compound  space group  functional  result  expt.
anti-PbCl2-type cesium selenide  -  rev-vdW-DF2  ΔEf -1.14 eV atom⁻¹  -
NaClO4  I41/a  PBE0  ΔEf -0.52 eV atom⁻¹  NaClO4 (Cmcm): formation enthalpy = -383.3 kJ/mol (298.15 K, evaluated thermochemical table)
Cu3CdMn4O12  Im-3  GGA-PBE  volumetric mass density 6.24 g/cm^3; energy above the lowest-energy combination of other phases 55 meV per atom; cohesive energy Ec 4.47 eV atom⁻¹  -
Na2MnNiP2  P4/nmm  r²SCAN  site magnetic moment (max.) 3.70 Bohr magnetons; μ_0M_s 0.00 T; magnitude of the spin polarisation P at the Fermi energy 0.0 %; energy of the lowest non-ferromagnetic order relative to the ferromagnetic state -535 meV per magnetic atom  -